Sb2SeS2 in Cm | HSE | calculated band gap 1.5 eV [experiment: Sb2SeS2 (alloy, Pnma): band gap 1.42 eV (film, optical transmission)]